Simulation summary

Formula  Symmetry  Case  Functional  Remark  Result  expt.
L12 Ni3Mn  Pm-3m  -  MEAM (force field)  -  longitudinal speed of sound in a polycrystal 5.638 km/s; transverse speed of sound in a polycrystal 2.896 km/s; elastic Debye temperature 430.4 K  -
zincblende gallium arsenide  F-43m  -  DFT (LDA)  -  formation energy -0.32 eV per atom  formation enthalpy = -87.7 kJ/mol (298 K, tin solution calorimetry)
PbAgPtMn  F-43m  -  DFT-PBEsol  -  net magnetic moment 1.07 μB per atom  -
cubic zirconium nitride  -  biaxially strained by -3% in the (001) plane  DFT-PBE  -  volume 11.6 Å³ per atom  unstrained ZrN (Fm-3m): volume = 11.99 Å³/atom (diffraction)
L11 PtCu  R-3m  -  DFT-PBEsol  -  volume 13.4 Å³ per atom  -
Te2V2O9  Fdd2  biaxially strained by +1.5% in the (001) plane  DFT-PBEsol  -  volume 13.1 Å³ per atom  unstrained Te2V2O9 (Fdd2): volume = 13.21 Å³/atom (diffraction)
In8N7As  Cm  -  PBEsol+D3  -  density of states within about 0.4 eV of the Fermi level 0.058 states/eV per atom  -
HfWTe4  P3m1  -  rev-vdW-DF2  -  density of states within about 0.2 eV of the Fermi level 0.338 states/eV per atom  -
WTi  P21/m  -  DFT-PBEsol  -  volume 15.7 Å³ per atom  -
Pb2SnNb3O9  P-3m1  +0.8% biaxial strain in the (0001) plane  DFT (r2SCAN)  -  volume 13.4 Å³ per atom  -
Bi6AuGa3In2  P3m1  lattice parameters set to In2Ga3AuSb6 values  PBE+D3(BJ)  -  density of states within about 0.4 eV of the Fermi level 0.263 states/eV per atom  -
CuAgTi2  P4mm  -  MACE-MPA-0 (machine-learned potential)  -  bulk modulus 109 GPa  -
SnCoS3  R3c  FM  hybrid DFT (HSE06)  -  net magnetic moment 0.20 μB per atom  -
Sb2Te2Se  -  two-dimensional (2D) nanosheet, +2% in-plane biaxial strain  DFT-PBE  -  ionization potential 5.00 eV  -
ZnLi2Ge  F-43m  -  DFT-PBE  -  density 4.281 g/cm³; mean distance to the nearest neighbour 2.675 Å; lattice constant a 6.177 Å; mean distance from the Zn site to its 8 nearest neighbours 2.675 Å  a = 6.123 Å (cubic, single crystal, 298 K, single-crystal X-ray diffraction); ZnLi2Ge (low-temperature β, Li2ZnSi type, P-3m1): density = 3.77 g/cm³ (X-ray density, X-ray diffraction)
Nb2Sr3S7  C2/m  -  DFT-PBEsol  -  calculated band gap 0.00 eV  -
Li2PbPBi  P4mm  -  DFT (LDA)  -  density of states within about 0.2 eV of the Fermi level 0.371 states/eV per atom  -
In2TlP3  P3m1  -  DFT-PBEsol  -  bulk modulus 62 GPa  -
SnZrPb2O6  Fm-3m  -  DFT-PBE  -  mean electron effective mass 0.29 electron masses  -
MgBaOS  Cmcm  -  DFT (r2SCAN)  without LO-TO splitting  highest zone-center phonon frequency 671 cm⁻¹  -
orthorhombic perovskite lanthanum scandate  -  biaxially strained by +1.2% in the (001) plane  DFT (LDA)  -  calculated smallest direct gap 4.052 eV  unstrained LaScO3 (Pnma): band gap = 6.0 eV (onset of optical conductivity)
BiAg6SbO8  P2  -  DFT-PBEsol  -  volume 14.1 Å³ per atom  -
ferroelectric LiTaO3  R3c  +1.2% biaxial strain in the (0001) plane  SevenNet-l3i5+D3(BJ) (machine-learned potential)  -  lowest optical phonon at the zone centre (negative if imaginary) 130.3 cm⁻¹  -
Cu2CsBr3  Cmcm  lattice parameters set to CsCu2Cl3 values  DFT-PBEsol  -  mean distance to the nearest neighbour 2.599 Å; mean distance from the Br site to its first shell of neighbours 2.459 Å  -
ordered Pd2Ge0.5Si0.5  P-6  -  PET-OMAD-S (machine-learned potential)  -  volume 14.3 Å³ per atom  -
Zr2HfSiO8  I-4  P = 10 GPa  WC  doubtful  mean electron effective mass 1.42 electron masses  -
SnNi2Sc2Te  R3m  -  DFT-PBE  doubtful: the gap is so narrow that the bands may be inverted  mean electron effective mass 0.75 electron masses  -
CoMnB  Pnma  -  DFT-PBEsol  not the ground state  formation energy -0.36 eV per atom  -
CoMnB2  Pmn21  ε_[001] = +1.2%, uniaxial  DFT-PBE  -  density of states within about 0.2 eV of the Fermi level 0.508 states/eV per atom; spin polarisation near the Fermi level -46.90 %; largest spin moment on one atom 1.801 μB; energy relative to the unstrained cell 1.261 meV/atom; uniaxial stress, positive in tension 4.330 GPa  -
3R-AgInO2  -  -  DFT (r2SCAN)  -  calculated band gap 0.70 eV  optical gap = 2.1 eV (from a Tauc plot, at an unstated temperature, by diffuse reflectance, on a powder)
Mo  P63/mmc  -  MACE-MPA-0 (machine-learned potential)  without LO-TO splitting  highest zone-center phonon frequency 218 cm⁻¹  -
ordered InP0.2Sb0.8  R3m  -  DFT-PBE  -  formation energy -0.11 eV per atom  -